Computed values

Q: What does DFT-HSE06 give for a 2D sheet of GeI₂ (R3̄m) (1 layer)?
A: The computed energy band gap is 2.80 eV.
Experimentally, bulk GeI2 (P-3m1) has a band gap of 2.59 eV (optical measurement).

Q: What does DFT (LDA) give for a slab cut parallel to the (100) plane of K₂NaNbSe₄ (about 12 Å thick (on the ordered crystal's own axes), with S for the outermost Se)?
A: The computed energy band gap is 1.69 eV.

Task: estimate the DFT-HSE06 result for Y₃AsS₂(112̄0) (P3̄m1) (5.9 Å film).
Answer: computed energy band gap 0.00 eV

Task: estimate the HSE12 result for the (010) surface of Cd2ZnSe3 (Imm2) (6.3 Å film).
Answer: computed energy band gap 2.65 eV
Measurements on bulk Cd2ZnSe3 (alloy, P63mc) find a band gap of 1.99 eV (295 K, photoluminescence).

Task: estimate the MS0 result for BaV2O6 (C2/m).
Answer: computed energy band gap 3.30 eV

Task: estimate the HISS result for CsHfTe₂ (R3m).
Answer: computed energy band gap 0.00 eV

Q: What does mBEEF give for RbTlIn₂I₄ (P2/m)?
A: The computed energy band gap is 2.64 eV.

Q: What does PBEsol+SOC give for Sc₃Sn (Pm3̄m)?
A: The computed energy band gap is 0.00 eV.

Q: What does HSEsol give for a slab cut parallel to the (010) plane of CoPt₃Ni₃ (about 7 Å thick (on the ordered crystal's own axes), with Pd for the outermost Pt)?
A: The computed energy band gap is 0.00 eV.

Task: estimate the HISS+SOC result for Y₂IrSi₂ (P4/mbm).
Answer: computed energy band gap 0.00 eV

Task: estimate the DFT-HSE06 result for LiBaBi (P63/mmc).
Answer: computed energy band gap 1.12 eV

Task: estimate the WC result for Rh₂Pt(100) (I4/mmm) (8.1 Å film).
Answer: computed energy band gap 0.00 eV